Calculated properties

[LDA] orthorhombic In5AsSb4 (Imm2, #44): computed electronic band gap = 0.00 eV
[HSE06] monoclinic LuScAu2O6 (lutetium scandium gold oxide) (P2/m, #10): computed electronic band gap = 1.75 eV
[MS-PBEl] tetragonal Mg2HgBe2S5 (magnesium mercury beryllium sulfide) (I-4m2, #119), external pressure of 1.5 GPa: computed electronic band gap = 2.49 eV
[DD-RSH-CAM] MgZnSeS (Cc): computed electronic band gap = 4.10 eV
[evGW0@r2SCAN] Ga2Al3N5 (R3m): computed electronic band gap = 4.41 eV [measured: Ga2Al3N5 (alloy, P63mc): band gap 5.0 eV (film, 10 K, band-edge photoluminescence peak)]
[revM11] rhombohedral PtZnF6 (platinum zinc fluoride) (R-3, #148): computed electronic band gap = 10.48 eV
[HSE06] monoclinic Ca2La4CoNi3 intermetallic (Cm, #8), +2% isotropic strain within the (001) plane: computed electronic band gap = 0.00 eV
[HSE06] rhombohedral GeSiC2 (R3m, #160), external pressure of 5 GPa: computed electronic band gap = 1.07 eV
[HSE06] orthorhombic Al2Te3 (aluminum telluride) (Imm2, #44): computed electronic band gap = 1.77 eV [measured: Al2Te3 (phase not stated): band gap 2.4 eV]
[DD-r2SCANH+SOC] Li2Ga2Se3Te (C2), +1% biaxial strain in the (010) plane: computed electronic band gap = 3.28 eV
[HSE06] 1T-CrS2: computed electronic band gap = 0.00 eV
[HSE06] tetragonal MgCd2HgS4 (magnesium cadmium mercury sulfide) (I-42m, #121), +0.5% isotropic strain within the (001) plane: computed electronic band gap = 2.15 eV